Q: What does PBEsol+SOC give for PrSCl (P4/nmm)?
A: The max. atomic spin moment ms is 1.877 Bohr magnetons and the maximum on-site orbital magnetic moment (absolute value) is 1.813 Bohr magnetons.

Q: What does PET-OMat-S (machine-learned potential) give for the zirconium palladium nickel phosphide Zr3PdNi3P4 (No. 6) (remark: without LO-TO splitting)?
A: The highest Γ-point phonon frequency is 380 cm^-1.

Q: What does PBEsol+DMFT give for the lanthanum iron oxide La2FeO4 (No. 139)?
A: The highest long-lived on-site d-electron moment in the paramagnetic (PM) phase is 3.596 Bohr magnetons and the max. instantaneous d moment is 3.664 Bohr magnetons.

Q: What does DFT-PBEsol give for intermetallic Au5Ag (No. 189)?
A: The atomic volume is 17 Å³ per atom.

Task: estimate the DFT-PBEsol result for the yttrium scandium indium nitride Y2Sc2InN5 (No. 12).
Answer: atomic volume 13 Å³ per atom

Q: What does DFT-HSE06 give for Ge2SiN4 (No. 122) (ε_[001] = +1%, uniaxial)?
A: The atomic volume is 11 Å³ per atom.

Task: estimate the MS2 result for the barium platinum copper germanide Ba2Pt4CuGe3 (No. 115).
Answer: electronic DOS in a window of about ±0.2 eV centered on the Fermi energy 0.567 states/eV per atom

Q: What does MACE-MPA-0 (machine-learned potential) give for a freestanding sheet of tin niobium sulfide Sn2NbS6?
A: The lowest optical-branch frequency at the BZ center (negative for an imaginary mode) is -112.4 cm^-1.

Task: estimate the DFT (LDA) result for the uranium rhodium silicide URh2Si2 (No. 129).
Answer: atomic volume 16 Å³ per atom
When URh2Si2 (I4/mmm) is measured, the volume is 16.10 Å³/atom (diffraction).

Task: estimate the DFT-r2SCAN result for intermetallic Pt7Pb (No. 225) (remark: doubtful: the average over energy may be far from the value at the Fermi level itself, and can even change the other way).
Answer: electronic DOS in a window of about ±0.2 eV centered on the Fermi energy 1.112 states/eV per atom

Task: estimate the DFT-PBEsol result for the indium aluminum selenide InAlSe2 (No. 166).
Answer: elastic constant C33 89.88 GPa, elastic constant C44 19.27 GPa, VRH Poisson's ratio 0.305, longitudinal sound velocity vl (polycrystalline) 3.945 km s⁻¹, isotropic aggregate VS 2.090 km s⁻¹ and ΘD (elastic) 245.2 K

Task: estimate the DFT (LDA) result for Cu4Pb2SeSTe4 (No. 8).
Answer: computed VBM–CBM gap 0.0 eV

Task: estimate the PBEsol+DMFT result for intermetallic CuNi (No. 51).
Answer: highest long-lived on-site d-electron moment in the paramagnetic (PM) phase 0.269 Bohr magnetons, max. instantaneous d moment 0.994 Bohr magnetons and effective mass enhancement 1.976

Task: estimate the RPA@PBEsol result for intermetallic MgCrRh2 (No. 123) (remark: doubtful: it includes the strain energy of another functional's geometry).
Answer: heat of formation -0.3 eV per atom

Q: What does DFT-r2SCAN give for the cadmium mercury zinc selenide CdHgZn4Se6 (No. 156)?
A: The directionally averaged hole effective mass (harmonic mean) is 0.317 m₀.

Q: What does DFT-PBEsol give for D022 TiAl3?
A: The bulk modulus B is 112 GPa.
Experiment gives it a bulk modulus of 105.6 GPa (tI8, polycrystal, average of single-crystal constants).